DFT results

PBE predicts that YCu (Pm-3m) has a lattice parameter a of 3.482 Å, a theoretical density of 5.995 g/cc, a mean nearest-neighbour (NN) spacing of 3.016 Å and a mean nearest-neighbour (NN) distance of yttrium for a coordination number of 8 of 3.016 Å. Experiment gives YCu (Pm-3m) a = 3.476 Å (CsCl type, 298 K).
PBEsol predicts that Ga3AlP3As (R3m) has a lattice parameter a of 3.888 Å and a cell length c of 38.11 Å.
PBEsol predicts that the In_Mg defect (next to 10 Mg and 2 Pb) in Mg5Pb (P-62m) (1 out of 30) has a lattice parameter a of 5.512 Å, a cell length c of 5.352 Å, a mean dopant–neighbour distance over the 12 closest atoms of 3.219 Å and a relative change in volume per atom of 0.074 %.
PBEsol gives L12 TiCo3 (Pm-3m) a lattice parameter a of 3.546 Å, a theoretical density of 8.368 g/cc, a mean nearest-neighbour (NN) spacing of 2.507 Å and a minimum atomic pair distance r_min of 2.507 Å. In the lab, it shows a = 3.571 Å (diffraction).